Simulation summary

Within MACE-MPA-0 (machine-learned potential), InCu3O2 (R-3m, no. 166) is found to have an elastic constant C11 of 59.45 GPa, an elastic constant C12 of 50.16 GPa, an elastic constant C13 of 29.75 GPa, an elastic constant C33 of 43.29 GPa and an elastic constant C44 of -4.95 GPa.
HfTa2C3 (Immm, no. 71) was studied in r²SCAN (remark: doubtful: it includes the strain energy of another functional's geometry), where its ΔHf equals -0.91 eV per atom.
The (010) surface of InAl3N4 (Cm) (6.4 Å film) was studied in HSE06@PBE, where its computed bandgap energy equals 2.95 eV.
Within PBE+D3(BJ), a sheet of GaTaTe4 (P2/m, no. 10) (2-layer-thick film) is found to have a mean NN distance of 2.775 Å, a vertical height h between the lowest and highest atoms of 10.03 Å and a mean interlayer distance of 6.573 Å.
Mo replacing Ru in Ru2RhCoAl4 (P4/mmm, no. 123) (doped with 25% molybdenum) was studied in PBE, where its density of states within about 0.4 eV of the Fermi energy equals 0.558 states/eV per atom, its spin polarization around the Fermi energy equals -8.46 %, its total spin magnetic moment of the cell equals 2.092 Bohr magnetons and its maximum local spin moment equals 0.973 Bohr magnetons.
Within PBE, the (11-20) surface plane of TaNbCN (R3m, no. 160) (thickness t = 7.8 Å) is found to have a work function φ of 3.95 eV.
P replacing O (next to 3 Mg and 1 Zn) in MgZnO2 (P3m1, no. 156) (1/18 substitution) was studied in WC (remark: doubtful: it includes the strain energy of another functional's geometry), where its energy of substitution equals 7.32 eV.
zinc-blende CdTe was studied in PBEsol, where its V/N equals 34.2 Å³ per atom. When it is measured, the volume is 34.01 Å³/atom (diffraction).
hafnon (HfSiO4) was studied in PBE, where its V/N equals 11.1 Å³ per atom. Experiment gives it a volume of 10.73 Å³/atom (diffraction).
The neutral N self-interstitial in TaNb2N3 (P-6m2, no. 187) (24-atom cell, chemical potentials of the pure elements) was studied in PBEsol, where its defect formation energy equals 4.78 eV.
A neutral Cd-on-Te antisite (next to 3 Cd and 1 Mg) in MgCdTe2 (R3m, no. 160) (-2% equibiaxial strain in (0001) ∥ cubic {111}, supercell size: 28 atoms, pure elemental reservoirs) was studied in AM05 (remark: doubtful: it includes the strain energy of another functional's geometry), where its defect formation energy equals 3.37 eV.
The (111) surface of L12 LaSn3 (Pm-3m) (11.1 Å film) was studied in PBE, where its γ_surf equals 0.47 J/m^2.
Vanadium at a substitutional site in body-centered cubic Nb (1/32 substitution) was studied in PBE (remark: doubtful), where its density of states within about 0.4 eV of the Fermi energy equals 1.396 states/eV per atom.
The (11-20) surface plane of Ti4C3N (R-3m, no. 166) (thickness t = 7.6 Å) was studied in PBE, where its density of states within about 0.2 eV of the Fermi energy equals 0.329 states/eV per atom.
MgZnSi2N4 (Pc) was studied in PBEsol0, where its computed widest band gap in the vicinity of the Fermi level equals 5.706 eV and its computed gap between the highest occupied and lowest unoccupied levels equals 5.706 eV.
Ga3AlN4 (Cmm2, no. 35) (at a (110) biaxial strain of +1%) was studied in LDA, where its computed widest band gap in the vicinity of the Fermi level equals 2.355 eV and its computed gap between the highest occupied and lowest unoccupied levels equals 2.355 eV. Experimentally, Ga3AlN4 (alloy, P63mc) has a band gap of 3.95 eV (film, 106 nm, 300 K, spectroscopic ellipsometry).
Within r²SCAN, the (11-20) surface plane of Cd2HgS2Te (P3m1, no. 156) (thickness t = 4.3 Å) is found to have a γ_surf of 0.21 J/m^2.
Within LAK, a sheet of WMoS4 is found to have an EA of 4.18 eV.
Al6P4SbAs (Cm, no. 8) was studied in HSE06@PBE, where its computed bandgap energy equals 1.75 eV.
Within LAK, a neutral W-on-Mo antisite in W2MoC3 (P-6m2) (24-atom cell, from the pure elements) (remark: doubtful: it includes the strain energy of another functional's geometry) is found to have a defect formation energy of -0.01 eV.
N replacing O (next to 3 Mg and 1 Zn) in MgZn2O3 (P3m1, no. 156) (doped with 8.33% nitrogen) was studied in r²SCAN, where its computed widest band gap in the vicinity of the Fermi level equals 1.379 eV and its computed gap between the highest occupied and lowest unoccupied levels equals 0.000 eV. In the lab, MgZn2O3 (alloy, P63mc) shows a band gap of 3.99 eV (film, optical transmission).
Within PBEsol, the (11-20) surface plane of MgScGaO4 (R3m, no. 160) (thickness t = 4.9 Å) is found to have a mean NN distance of 1.930 Å, an extent of the slab's atomic coordinates along the surface normal of 3.521 Å and a smallest interatomic separation of 1.858 Å.
Co4Al3Fe (Im-3m, no. 229) was studied in r²SCAN, where its density of states within about 0.4 eV of the Fermi energy equals 0.369 states/eV per atom, its spin polarization around the Fermi energy equals 42.78 % and its maximum local spin moment equals 2.853 Bohr magnetons.
Within PET-MAD-S 1.6 (machine-learned potential), SnPI (Cm) is found to have a ΔHf of -0.05 eV per atom.
Within optB88-vdW, Zr substituting for Nb in ScTaNb2Re2 (Imm2) (25% Zr) is found to have a density of states within about 0.4 eV of the Fermi energy of 0.620 states/eV per atom.
Within SevenNet-0 (machine-learned potential), Sc2In2AlN5 (Imm2, no. 44) is found to have a ΔHf of -0.85 eV per atom.
Within PBE, the (0001) surface plane of Hf3Sb (P6_3/mmc, no. 194) (thickness t = 10.3 Å) is found to have a work function φ of 4.08 eV.
Within SevenNet-0 (machine-learned potential), Hf3Ta9In10 (C2/m, no. 12) is found to have a modulus of rigidity (Hill average) of 33.41 GPa, a Hill-averaged Young's modulus of 91.89 GPa, a highest zone-center phonon frequency of the computed cell of 206.3 cm⁻¹ and an enthalpy of mixing ΔH_mix from the P63/mmc end members Ta6In5 and Hf6In5 of 1.172 meV/atom.
wurtzite GaN was studied in PBE, where its highest zone-center phonon frequency of the computed cell equals 656.6 cm⁻¹.
Pt4SiGe3 (Pm, no. 6) was studied in PET-OMat-S (machine-learned potential), where its polycrystalline shear wave velocity equals 1.858 km s⁻¹ and its Debye temperature derived from elastic moduli equals 245.0 K.
The (1 1 0) surface plane of SnGeTe2 (P4/mmm, no. 123) (thickness t = 6.1 Å) was studied in r²SCAN (remark: doubtful: it includes the strain energy of another functional's geometry), where its γ_surf equals 0.12 J/m^2.
A sheet of Zn3SiSe (P3m1, no. 156) (1-layer slab) was studied in r²SCAN+rVV10, where its density of states within about 0.2 eV of the Fermi energy equals 0.165 states/eV per atom.